Computed values

r2SCAN gives MgCd3Te2Se2 [Cmm2, no. 35] a volume per atom of 31 Å3/atom.
PBEsol predicts that MgAg4Al2 [R-3m, no. 166] has a volume per atom of 17 Å3/atom.
optB88-vdW predicts that rosiaite-type lead metaantimonate has a volume per atom of 15 Å3/atom. Experiment gives it a volume of 14.54 Å³/atom (diffraction).
r2SCAN predicts that GdPd4In [F-43m, no. 216] has a volume per atom of 18 Å3/atom.
r2SCAN gives Sc2Ag2CrW3O16 [P-4m2] a volume per atom of 13 Å3/atom.
PET-MAD-S 1.6 (machine-learned potential) predicts that LaAu4 [I4/mmm] has a volume per atom of 22 Å3/atom.
r2SCAN gives Ti2VSi2 [P4/mbm, no. 127] a volume per atom of 14 Å3/atom.
r2SCAN gives CaZrIr2Al [I-4m2, no. 119] a volume per atom of 20 Å3/atom.
HSE06 gives Zn2Mg2S3Se [Pmm2, no. 25] a volume per atom of 22 Å3/atom.
PBEsol predicts that In2SiS5 [P1, no. 1] has a volume per atom of 27 Å3/atom.
PBEsol predicts that LaBiIn2O6 [Pmn2_1, no. 31] has a volume per atom of 14 Å3/atom.
PBEsol predicts that La2Cu3Al [P63/mmc] has a volume per atom of 19 Å3/atom.
r2SCAN predicts that MgCdS2 [Cm, no. 8] has a volume per atom of 24 Å3/atom.
PBEsol gives FrRhF6 [R-3, no. 148] a volume per atom of 19 Å3/atom.
r2SCAN predicts that PdPt3Te3Se5 [R3, no. 146] has a volume per atom of 22 Å3/atom.
HSE06+D3 gives HfSnS4 [P21/m] a volume per atom of 23 Å3/atom.
r²SCAN+rVV10 gives MnFe2MgN [P4/mmm, no. 123] a volume per atom of 12 Å3/atom.
r²SCAN+rVV10 predicts that CoSnPb [P4/mbm, no. 127] has a volume per atom of 19 Å3/atom.
PET-OMat-S (machine-learned potential) gives Sc2NiAg [P4/mmm, no. 123] a volume per atom of 18 Å3/atom.
r2SCAN gives MnFe3Al2B4 [Cm, no. 8] a volume per atom of 9 Å3/atom.
rev-vdW-DF2 gives Au2AlGaS4 [I222, no. 23] a volume per atom of 22 Å3/atom.
LDA gives Na2SiN2 [C2/m, no. 12] a volume per atom of 15 Å3/atom.
MACE-MPA-0+D3(BJ) (machine-learned potential) predicts that Rb2Ga2As2O [C2/m, no. 12] has a volume per atom of 24 Å3/atom.
PET-MAD-S 1.6 (machine-learned potential) gives Hf5TiSi4 [P4/m] a volume per atom of 18 Å3/atom.
PBEsol gives Sr2CaIn2As4 [C2/m, no. 12] a volume per atom of 27 Å3/atom.
r2SCAN predicts that B2 GdAl [Pm-3m] has a volume per atom of 24 Å3/atom.
r2SCAN predicts that CdZn4Se2Te3 [Cm, no. 8] has a volume per atom of 27 Å3/atom.
r2SCAN gives HfTaGe [P4/nmm, no. 129] a volume per atom of 18 Å3/atom.
r2SCAN predicts that Zr3CN [Imm2, no. 44] has a volume per atom of 15 Å3/atom.
TM predicts that Sc4Pt3Sn [Pmm2, no. 25] has a volume per atom of 19 Å3/atom.
rVV10 gives SnZnSe2 [P6_3mc, no. 186] a volume per atom of 29 Å3/atom.
r2SCAN gives Ta6Nb5 [C2/m] a volume per atom of 18 Å3/atom.